First-principles data

1. trigonal In6PSb5 [P-3m1, No. 164], tin incorporated on the antimony sublattice (SnSb) (site 2 of 3), 6.67% Sn-doped: r2SCAN lattice constant a 4.153 Å, lattice constant c 21.66 Å, mean distance from the doped site to its 6 nearest neighbours 3.068 Å, change in volume per atom -0.015 %
2. Heusler TiRu2Al, (110) face, d_slab = 12.8 Å: PBE computed band gap 0.0 eV
3. hcp Ru [P63/mmc, No. 194], (10-10) face, d_slab = 7.0 Å: PW91 work function 4.9 eV; vs experiment: work function = 4.6 eV (single crystal, (10-10) face, recommended from several methods)
4. trigonal Hf2SSe3 [P-3m1, No. 164], two-dimensional structure, 2-layer slab: r2SCAN+D3(BJ) computed smallest direct gap 0.957 eV; vs experiment: bulk Hf2SSe3 (alloy, P-3m1): band gap = 1.35 eV (300 K, optical absorption edge)